Simulation summary

C20H18 in C2, under biaxial strain of +2.4% in the (001) plane
functional: HLE16
direction-averaged hole mass mh (harmonic mean): 5.135 mₑ

V5Nb in Cmmm, under biaxial strain of -1% in the (001) plane
functional: HSE06
electronic DOS in a window of about ±0.2 eV centered on the Fermi energy: 1.182 states/eV per atom
E_strained − E_unstrained: 2.296 meV per atom
mean in-plane stress (negative in compression): -2.694 GPa

NbNi2Cu3Al2 in P3m1
functional: vdW-DF-cx
electronic DOS in a window of about ±0.2 eV centered on the Fermi energy: 0.507 states/eV per atom

WZr2Si2 in P4/mbm, under biaxial strain of +2.4% in the (001) plane
functional: LAK
electronic DOS in a window of about ±0.2 eV centered on the Fermi energy: 0.287 states/eV per atom

Pd2LiSb in Fm-3m
functional: PBEsol
E_f: -0.6 eV/atom

PuNi5 in P6/mmm, +0.5% biaxial strain in the (0001) plane
functional: MACE-MPA-0 (machine-learned potential)
volume: 14 Å³ per atom
lab value: unstrained PuNi5 (P6/mmm): volume = 13.62 Å³/atom (diffraction)

BaCuSbTe3 in P21/m
functional: r2SCAN
volume: 33 Å³ per atom

FeCs3S4 in I4/mmm
functional: r2SCAN
remark: not the ground state
E_f: -0.8 eV/atom

Co4FeV3 in I4/mmm, at p = 7.5 GPa
functional: PBEsol
electronic DOS in a window of about ±0.4 eV centered on the Fermi energy: 1.080 states/eV per atom
maximum local spin moment: 1.038 μ_B

C42F28 in P-1
functional: r²SCAN+D3(BJ)
E_f: -0.7 eV/atom

Te (tellurium) in R-3
functional: WC
calculated bandgap energy: 0.8 eV
lab value: Te (P3121): band gap = 0.34 eV (at 10 K, by optical absorption, on a single crystal)

Ni4Au5 in C2/m
functional: BLYP
remark: doubtful
net magnetization: 0.1 Bohr magnetons per atom